Cu2SrO3 in Cmmm, orthorhombic
functional: LDA
volume: 12.6 Å³ per atom

TaTiFe4 in F-43m, on the lattice of HfTiFe4
functional: LDA
density of states within about 0.2 eV of the Fermi level: 1.342 states/eV per atom
spin polarisation near the Fermi level: -28.91 %
largest spin moment on one atom: 1.656 μB

BeZnS2 in P3m1
functional: MACE-MPA-0 (machine-learned potential)
elastic constant C44: 32.15 GPa
Poisson's ratio (Hill average): 0.288
longitudinal speed of sound in a polycrystal: 6.296 km/s
transverse speed of sound in a polycrystal: 3.433 km/s
elastic Debye temperature: 440.4 K

Si2GeSn in Cm
functional: GFN1-xTB (tight binding)
volume: 24.3 Å³ per atom

Au2Ca2PSb in P3m1, trigonal, under an applied pressure of 3 GPa
functional: r²SCAN
remark: without LO-TO splitting
highest zone-center phonon: 222 cm⁻¹

Cu2LaMg in Fm-3m, cubic, (111) in-plane biaxial strain of +3.6%
functional: LDA
remark: doubtful
energy relative to the unstrained cell: 9.065 meV/atom

YCd2AsO6 in R3
functional: evGW0@r2SCAN
calculated band gap: 3.87 eV

Ba2LuNbO6 in Fm-3m
functional: rSCAN
volume: 14.7 Å³ per atom

Hg2Cd2Se2STe in Pm, monoclinic
functional: HSE
calculated band gap: 0.20 eV

PtSrBa in I4mm, tetragonal
functional: GGA-PBEsol
remark: doubtful: two programs disagree under PBEsol
Drude plasma energy (mean over directions): 2.530 eV
Drude plasma energy (in the basal plane): 2.532 eV
resistivity times mean free path, ρλ (mean over directions): 29.84 10⁻¹⁶ Ω m²
resistivity times mean free path, ρλ (in the basal plane): 28.30 10⁻¹⁶ Ω m²

VHf3CN3 in Pmmm, orthorhombic, keeping the Hf3TiCN3 lattice
functional: GGA-PBEsol
mean distance to the nearest neighbour: 2.212 Å
mean distance from the V site to its 6 nearest neighbours: 2.213 Å

RuLa2NaO6 in C2/m, monoclinic
functional: HSE
remark: not the ground state; without LO-TO splitting
highest zone-center phonon: 718 cm⁻¹

Sn3Se2Te in C2/c, monoclinic
functional: GGA-PBEsol
shear modulus (Hill average): 29.97 GPa
Young's modulus (Hill average): 75.40 GPa
Poisson's ratio (Hill average): 0.258
longitudinal speed of sound in a polycrystal: 3.796 km/s
transverse speed of sound in a polycrystal: 2.168 km/s
elastic Debye temperature: 236.6 K

Ru in R-3m, rhombohedral
functional: r²SCAN
volume: 13.5 Å³ per atom
experimental value: Ru (P63/mmc): volume 13.57 Å³/atom (diffraction)

Pb2CsFrF6 in Fm-3m, cubic
functional: MS-PBEl
remark: doubtful: the cell and its end members may not have kept one structure
energy of mixing from FrPbF3 and CsPbF3 in the Pm-3m structure: 0.058 meV/atom

Sn3Si5 in P-43m
functional: HSE
volume: 25.2 Å³ per atom